B31 nickel monosilicide, under 6 GPa; DFT-PBEsol; unit cell dimension a 5.061 angstrom; b-axis lattice constant 3.337 angstrom; unit cell dimension c 5.423 angstrom; calculated density 6.294 g/cm³; average distance from each atom to its closest neighbor 2.249 angstrom; min. Ni–1NN distance 2.249 angstrom [experimental value: NiSi (Pnma): a = 5.15, b = 3.35, c = 5.6 Å (powder, X-ray diffraction, on the paper's own axes); NiSi (Pnma) at ambient pressure: density 5.99 g/cm³]
MnMoB₂ in No. 109; DFT-r2SCAN; net spin moment 0.63 Bohr magnetons per atom
In$_3$GaH$_{12}$ in R$\bar{3}$m; DFT-PBEsol; average volume per atom 15.5 Å³ per atom
ZrO2 in P42/nmc, +2% uniaxial strain along [001]; PW91 (remark: without LO-TO splitting); highest Γ-point phonon frequency 623 cm⁻¹ [experimental value: unstrained ZrO2 (tetragonal, P42/nmc): highest zone-centre phonon 648 cm⁻¹ (powder, Raman spectroscopy)]
GeSi$_5$N$_8$ in I$\bar{4}$, (100) plane strained biaxially by +3%; DFT-r2SCAN; lowest optical phonon frequency at Γ (imaginary shown as negative) 229.6 cm⁻¹; one-third of the trace of the high-frequency dielectric tensor 4.618; n$_{avg}$ (long-wavelength limit, mean over directions) 2.149
Pb3NiTe4 in R3m; rev-vdW-DF2; calculated band gap 0.00 eV
In$_4$P$_3$As in R$\bar{3}$m; MACE-MPA-0 (machine-learned potential); C44 38.33 GPa; Poisson's ratio (Voigt–Reuss–Hill average) 0.309; longitudinal wave speed c$_L$ in a polycrystal 4.434 km/s; transverse acoustic velocity v$_T$ in polycrystalline form 2.331 km/s; θ$_D$ from elastic constants 278.4 K
InSbTe$_3$ in Immm, under 4 GPa; SCAN (remark: doubtful); DOS within ~0.2 eV of E$_F$ 0.336 states/eV per atom